Be₃TeSe₂ (No. 44)
functional: r2SCAN+rVV10
formation energy: -0.75 eV atom⁻¹

Li6Mg3CrSi2O12 (P1)
functional: r2SCAN+U
formation energy: -2.72 eV atom⁻¹

Ta3Sb (Pm-3n)
functional: DFT-r2SCAN
formation energy: -0.16 eV atom⁻¹

Li-Cu compound LiCu (No. 166)
functional: DFT-r2SCAN
formation energy: 0.00 eV atom⁻¹

magnesium hafnium nitride MgHf₆N₈ (No. 225)
functional: DFT-r2SCAN
formation energy: -1.78 eV atom⁻¹

K₇Pd₆Se₁₂I (No. 160)
functional: DFT-r2SCAN
formation energy: -0.83 eV atom⁻¹

lithium palladium hydride LiPdH₂ (No. 123)
functional: DFT-r2SCAN
formation energy: -0.35 eV atom⁻¹

titanium molybdenum carbide Ti₂MoC₂ (No. 12)
functional: DFT-r2SCAN
formation energy: -0.66 eV atom⁻¹

manganese iron oxide Mn₂FeO₃ (No. 119)
functional: r2SCAN+U
formation energy: -1.77 eV atom⁻¹

ordered Ge₀.₂₅Si₀.₇₅C (No. 31)
functional: DFT-HSE06
formation energy: -0.11 eV atom⁻¹

cesium cadmium tin selenide Cs₂Cd₇SnSe₁₀ (No. 15)
functional: r2SCAN+rVV10
formation energy: -0.85 eV atom⁻¹

copper magnesium oxide CuMg₃O₄ (No. 139)
functional: r2SCAN+U+rVV10
formation energy: -2.46 eV atom⁻¹

cesium cadmium gallium fluoride CsCdGaF₆ (No. 62)
functional: DFT-HSE06
formation energy: -2.73 eV atom⁻¹

cesium rubidium oxide Cs₈Rb₃O₄ (No. 164)
functional: r2SCAN+rVV10
formation energy: -0.91 eV atom⁻¹

sodium niobium oxide NaNbO₂ (No. 160)
functional: DFT-r2SCAN
formation energy: -2.44 eV atom⁻¹

Zr-Nb compound Zr₃Nb₂ (No. 166)
functional: DFT-r2SCAN
formation energy: 0.09 eV atom⁻¹

ScInSb₂B₃N₃Te₆ (No. 143)
functional: rev-vdW-DF2
formation energy: -0.76 eV atom⁻¹

ZnSb₂O₆ (zinc antimonate) (No. 162)
functional: DFT-r2SCAN
formation energy: -1.52 eV atom⁻¹

barium gadolinium molybdenum oxide Ba₆Gd₂Mo₃O₁₈ (No. 148)
functional: DFT-r2SCAN
formation energy: -2.98 eV atom⁻¹

r-boron nitride (No. 160)
functional: r2SCAN+D4
formation energy: -1.40 eV atom⁻¹
experiment: formation enthalpy = -247.6 kJ/mol (r-BN (rhombohedral), 298 K, derived from measured w-BN to r-BN transformation enthalpy, transformation enthalpy calorimetry)

pyrochlore Bi₂Rh₂O₇
functional: SCAN
formation energy: -1.10 eV atom⁻¹

NaCa₂GdFe₄Ti₈O₂₄ (No. 6)
functional: r2SCAN+U
formation energy: -2.94 eV atom⁻¹

lithium calcium hydride Li₂CaH₄ (No. 62)
functional: DFT-r2SCAN
formation energy: -0.48 eV atom⁻¹

C15 GdFe2 (Fd-3m)
functional: DFT-r2SCAN
formation energy: 0.00 eV atom⁻¹
experiment: formation enthalpy = -34.79 kJ/mol (298 K, solution calorimetry in molten Al)

TmMg7Pd8Sn8 (F-43m)
functional: DFT-r2SCAN
formation energy: -0.59 eV atom⁻¹

NbRhGe (F-43m)
functional: HSEsol
formation energy: -0.80 eV atom⁻¹

LiBaMgGaS4 (I-4)
functional: DFT-r2SCAN
formation energy: -1.61 eV atom⁻¹

SnSb₅Te₄ (No. 139)
functional: r2SCAN+rVV10
formation energy: 0.00 eV atom⁻¹

zinc cobalt sulfide Zn₃CoS₄ (No. 121)
functional: DFT-r2SCAN
formation energy: -0.85 eV atom⁻¹

calcium platinum boride CaPt₂B (No. 180)
functional: r2SCAN+rVV10
formation energy: -0.84 eV atom⁻¹

Ag3Sn2Ge3P6 (I-43m)
functional: r2SCANh
formation energy: -0.07 eV atom⁻¹

Sr2Ga2O5 (Pbca)
functional: DFT-r2SCAN
formation energy: -2.60 eV atom⁻¹